First-principles data

ErSi (space group Pnma, no. 62); r2SCAN+rVV10 (remark: 4f levels left out); calculated band gap 0.0 eV
Nb3SI7 (space group C2/m); r2SCAN+D4; volume 35 Å³/atom
CuZn2 (space group P-3m1); r2SCAN+rVV10; calculated band gap 0.0 eV
Nb2HgTl4O8 (space group C2/m, no. 12); DFT-HSE06; calculated band gap 3.2 eV
Be2B3C2N7 (space group P1, no. 1); rev-vdW-DF2; density 2.28 g/cm³; energy above competing phases 1 meV/atom
ordered Sn0.25Ge0.5Si0.25 (space group I-42d, no. 122); Boltzmann equation in the hybrid HSE06; ratio of the best direction's lattice thermal conductivity to the worst's at 300 K by the Boltzmann equation in HSE06 1.16; lattice thermal conductivity in its worst direction at 300 K by the Boltzmann equation in HSE06 27.20 W/(m K); mean width of the phonons, as a share of their frequency, in HSE06 at 300 K 0.2 %; mean lattice thermal conductivity at 300 K by the Boltzmann equation in HSE06 30.04 W/(m K)
SnNH3ICl (space group P-1, no. 2); DFT-HSE06; calculated band gap 2.5 eV
Hf3NdF15 (space group R3m, no. 160); DFT-HSE06 (remark: 4f levels left out); calculated band gap 9.2 eV
RhCrBi2O6 (space group R3, no. 146), wavelength: 193; DFT-HSE06; refractive index at 193 nm on HSE06's bands 2.82; birefringence at 193 nm on HSE06's bands 0.034
MnFe3O5 (space group Cmcm); r2SCAN+U; free path beyond which half of the heat is carried at 300 K by the Boltzmann equation in r2SCAN+U 16.1 nm; share of the heat-carrying phonons' scattering that is by four-phonon collisions at 300 K by the Boltzmann equation in r2SCAN+U 9.0 %
Si2O3 (space group R-3c, no. 167); DFT-r2SCAN; magnetic moment 0.0 μB/atom
SnGaAgSiP4 (space group I-4, no. 82); DFT-HSE06; calculated least direct gap 1.07 eV; calculated band gap with spin-orbit coupling 1.01 eV
BaCu2O4 (space group I41/a); r2SCAN+U; formation energy -1.4 eV/atom
K4Rb2O (space group P-6m2, no. 187); r2SCAN, for the best-conducting or the mean polarisation; energy of the lowest plasmon for the best-conducting or the mean polarisation 2.99 eV
V2Cs5Se6 (space group P1, no. 1); DFT-r2SCAN; calculated band gap 0.3 eV
WHfN3 (space group R-3, no. 148); DFT-PBEsol; formation energy -0.9 eV/atom
ordered AlAs0.2P0.8 (space group I-4, no. 82), carriers: electrons; full matrix elements in PBEsol, on HSE06's bands; electron mobility from full matrix elements 600 cm²/(V s)
Al2GaZn (space group R3m, no. 160); G0W0 from r2SCAN; lifetime of electrons at 2 eV by G0W0 14.6 fs; inelastic mean free path of electrons at 2 eV by G0W0 17.5 nm; inelastic mean free path of electrons at 5 eV by G0W0 3.9 nm; lifetime of holes at 2 eV by G0W0 14.3 fs; inelastic mean free path of holes at 2 eV by G0W0 16.3 nm
In8Sc2O11 (space group I4/m, no. 87), temperature: 900, bands: hse06, carriers: electrons, doping: 19; strained cells' levels (r2SCAN, without spin-orbit coupling); electrons' deformation potential 6.5 eV
Rb2Pt3S4 (space group Fmmm); DFT-r2SCAN; density 6.42 g/cm³; energy above competing phases -2 meV/atom; cohesive energy 4.23 eV/atom
TiNdSbO6 (space group P312, no. 149); r2SCANh; electronic permittivity 4.03; lowest optical vibration at Γ 114 cm⁻¹; highest vibration at Γ, with the longitudinal shift 739 cm⁻¹
Mg2LaLi (space group P4_2/mmc, no. 131), (210) surface; DFT-r2SCAN; surface energy 0.9 J/m2
MoOS (space group R3m, no. 160); DFT-HSE06; calculated band gap 1.4 eV
Al3Be17Co4 (space group P-43m, no. 215); DFT-PBEsol; phonon-limited resistivity at 300 K along the best direction 20.10 μΩ cm; ratio of the highest to the lowest resistivity by direction 1.00; phonon-limited resistivity at 77 K by Ziman's formula 0.79 μΩ cm; rise of the phonon-limited resistivity with temperature at 300 K 0.524 % per K; Drude lifetime of the electrons at 300 K 30.0 fs; plasma energy in PBEsol 2.85 eV
La4As3 (space group I4/mmm, no. 139); r2SCAN+rVV10; calculated band gap 0.0 eV [experiment: La4As3 (anti-Th3P4 type, I-43d): band gap 0 eV (a metal, no gap)]
RuSiSe (space group P2_1/c, no. 14); Meep, on r2SCAN+rVV10 with the gap of HSE06; wire grid's extinction ratio at 365 nm 33.6 dB; wire grid's transmittance at 365 nm 60 %
Si3N4 (space group P-43m, no. 215); DFT-r2SCAN; volume 10 Å³/atom [experiment: Si3N4 (P63/m): volume 10.40 Å³/atom (295 K, diffraction)]
MgSb2Te4 (space group R-3m); vdW-DF-cx; formation energy -0.3 eV/atom
antifluorite Li2Te (space group Fm-3m); r2SCAN+rVV10; density 3.45 g/cm³; energy above competing phases -243 meV/atom; cohesive energy 3.09 eV/atom [experiment: density 3.39 g/cm³ (fluorite, X-ray), cohesive energy 2.97 eV per atom (heats of formation)]
Al2ZnGeN4 (space group I-42m, no. 121); DD-r2SCANH with spin-orbit coupling; calculated band gap 4.9 eV
Co2Fe4Cs3As6 (space group Immm, no. 71); DFT-r2SCAN; bulk modulus 34 GPa
Al2GeS (space group I-42d, no. 122); strained cells' stresses (r2SCAN); longitudinal modulus, as AMSET was given it 120 GPa